| compound | symmetry | system | functional | remark | result | experiment |
|---|---|---|---|---|---|---|
| ordered In₀.₂Al₀.₈P | #82 | point defect Se_P (next to 4 Al), 1 of 15 replaced | DFT (r2SCAN) | - | lattice constant a 8.778 Å; lattice constant c 5.594 Å; mean distance from the doped site to its 4 nearest neighbours 2.539 Å; change in volume per atom 0.460 % | - |
| Ti2AlC MAX phase | P63/mmc | - | DFT (r2SCAN) | - | density of states within about 0.4 eV of the Fermi level 0.365 states/eV per atom | - |
| WRhPt | I4mm | (110) surface, 7.8 Å film | DFT-PBEsol | - | theoretical band gap 0.0 eV | - |
| YLuS3 | Cmcm | (110) surface, 7.1 Å film | r2SCAN+rVV10 | - | ionization potential 5.7 eV | - |
| NbPt | #51 | - | PET-OMat-S (machine-learned potential) | - | volume 17 Å³/atom | - |
| La₈GeSe₄S₃ | #166 | point defect Br_Se (site 2 of 2), dopant: Br, 25% | PBEsol+D3(BJ) | - | density of states within about 0.4 eV of the Fermi level 0.496 states/eV per atom | - |
| Nb₁₀LiGa₇ | #1 | pair in the middle configuration | DFT (r2SCAN) | - | shortest distance between the two Li atoms 3.986 Å | - |
| AuAsO₄ | #82 | - | rSCAN | - | volume 14 Å³/atom | - |
| LaAu4ZnAl2 | R-3m | Ga substituting for Zn, 1 in 4 | hybrid DFT (HSE06) | - | substitution energy 0.3 eV | - |
| TiAl₃ | #194 | point defect Al_Ti×, 48 atoms per supercell | hybrid DFT (HSE06) | - | density of states within about 0.4 eV of the Fermi level 0.359 states/eV per atom | - |
| Hf₆GeAs₂ | #189 | (10-10)-oriented surface, 18.7 Å slab | DFT-PBEsol | - | density of states within about 0.2 eV of the Fermi level 0.612 states/eV per atom | - |
| InAlPSb | #9 | (010)-oriented surface, 12.7 Å slab | hybrid DFT (HSE06) | - | theoretical smallest direct gap 1.897 eV | - |
| MoAl | #227 | (110)-oriented surface, 6.5 Å slab | HSEsol | - | work function 4.6 eV | - |
| Hf₄TiCN₄ | #87 | - | DFT (r2SCAN) | - | lattice constant a 7.136 Å; lattice constant c 4.483 Å | - |
| BaCaMn₂O₅ | #123 | - | DFT (r2SCAN) | not the ground state | lattice constant a 3.874 Å; lattice constant c 7.522 Å | - |
| AgAlO₂ | #33 | point defect Cu_Al, 1 of 8 replaced | mBEEF | doubtful | theoretical widest gap near the Fermi level 0.487 eV | undoped AgAlO2 (Pna21): band gap = 2.83 eV |
| Y₂Au₂Zn₃ | #12 | - | HSE12 | - | theoretical band gap 0.0 eV | - |
| Au2SnBi | P-6m2 | (11-20) surface, 4.5 Å film | HISS | - | density of states within about 0.2 eV of the Fermi level 0.312 states/eV per atom | - |
| Ba₂TlNbO₆ | #87 | point defect Hg_Tl, 1 of 4 replaced | DFT (r2SCAN) | - | lattice constant a 5.908 Å; lattice constant c 8.573 Å; mean distance from the doped site to its 6 nearest neighbours 2.267 Å; change in volume per atom 0.051 % | - |
| Pd₄Ni₂Ge₂Si | #38 | (010)-oriented surface, 10.9 Å slab | hybrid DFT (HSE06) | doubtful: it includes the strain energy of another functional's geometry | surface energy 1.7 J/m2 | - |
| Mn₆GaGe | #187 | point defect Fe_Mn (site 2 of 2), 1 of 18 replaced | DFT (r2SCAN) | doubtful: the cells may be in different spin or electronic states, so their differences needn't come from the stated change | density of states within about 0.4 eV of the Fermi level 0.558 states/eV per atom; spin polarisation near the Fermi level 24.12 %; net spin moment of the cell 41.05 μB; largest spin moment on one atom 3.412 μB | - |
| Mg4IrCu2 | - | (0001) film, about 14 Å thick (on the ordered crystal's own axes) | WC | - | theoretical band gap 0.0 eV | - |
| Zr2V3Pt | P63/mmc | (10-10) surface, 13.2 Å film | vdW-DF3-opt1 | - | density of states within about 0.2 eV of the Fermi level 1.262 states/eV per atom | - |
| ZrIrSn | #190 | point defect Mn_Ir (10-fold site), 1 of 12 replaced | r2SCAN+rVV10 | doubtful | substitution energy 2.5 eV | - |